[PBE] Tl2SnF6 (P-3m1): volumetric mass density = 6.42 g/cm³, decomposition energy ΔEd (compound minus competing phases) = -93 meV/atom, cohesive energy = 3.82 eV/atom
[PBE] Tm2Pt2Sn (P4/mbm): average volume per atom = 21.5 Å³/atom
[r2SCAN] half-Heusler ScAuSn (F-43m): average volume per atom = 22.5 Å³/atom [experimental value: volume 22.04 Å³/atom (diffraction)]
[r2SCAN] Mn3S4 (C2/m): heat of formation = -0.94 eV/atom
[PBE] Ca4Ti3O10 (I4/mmm): heat of formation = -3.07 eV/atom [experimental value: Ca4Ti3O10 (Pbca): formation enthalpy -5664.7 kJ/mol (298 K)]
[PBE] Li3MnO4 (Pmn2_1): average volume per atom = 10.7 Å³/atom
[r2SCAN] BeWN2 (R3m): rigidity modulus = 196 GPa, Young modulus = 485 GPa
[r2SCAN+U] Mg(BF4)F (Cmc2_1): average volume per atom = 13.7 Å³/atom